Calculated properties

Formula; Symmetry; System; lab value; Theory; Remark; Result
Cu₂YZn₃; No. 191; -; -; PBEsol; -; ρ(300 K) 14.4 μΩ cm
CdPbS₃Sn; No. 156; under biaxial strain of +1.5% in the (0001) plane; -; PBEsol; -; calculated smallest direct gap 0.311 eV
NiAs-type CuSn; -; -; -; optB88-vdW; -; enthalpy of formation 0.05 eV per atom
BPbTi₃; No. 221; -; -; r²SCAN; -; density of states N(E) averaged over approximately EF ± 0.2 eV 0.708 states/eV per atom
GeNi₆Si₂; No. 189; -; -; PBEsol; -; "density 8.082 g/cm^3; mean distance to the closest neighbouring atom 2.330 Å; cell parameter a 6.432 Å; c lattice constant 2.758 Å; Ni-site bond distance averaged over the first neighbor shell 2.460 Å"
LiYS2; R3m; -; -; DD-RSH-CAM; -; calculated smallest direct gap 4.175 eV
Br₆CsW; No. 166; under biaxial strain of +4.5% in the (0001) plane; -; HSE06; -; "ΔE vs. the undeformed cell 3.242 meV atom⁻¹; mean in-plane stress σ∥ (positive = tensile) 0.222 GPa"
AlAsGaSb; No. 26; -; -; HSE06; -; calculated smallest direct gap 0.939 eV
LaSe₆Tl₃Y₂; No. 12; -; -; HSE06; doubtful: it includes the strain energy of another functional's geometry; enthalpy of mixing ΔH_mix from the R3̄m end members LaTlSe₂ and YTlSe₂ 4.273 meV atom⁻¹
AuGa₂Zr; No. 123; -; -; r²SCAN; -; volume 17.5 Å3/atom
KNO₃; No. 155; -; -; vdW-DF-cx; -; calculated bandgap energy 2.88 eV
HfO₃Pb; No. 12; -; HfO3Pb (Pbam): volume 13.97 Å³/atom (diffraction); vdW-DF3-opt1; -; volume 15.1 Å3/atom
MoNb; No. 74; -; -; PET-OMAD-S (machine-learned potential); -; bulk modulus B 201 GPa
Co₂MnSn₄; No. 166; -; -; PBEsol; -; enthalpy of formation 0.04 eV per atom
Cu₃KLi₂P₂; No. 166; -; -; HSE06; -; "calculated smallest direct gap 0.987 eV; direction-averaged hole mass mh (harmonic mean) 0.281 m_e"
Al₂As₂InSb; No. 71; -; -; r²SCAN; -; volume 21.9 Å3/atom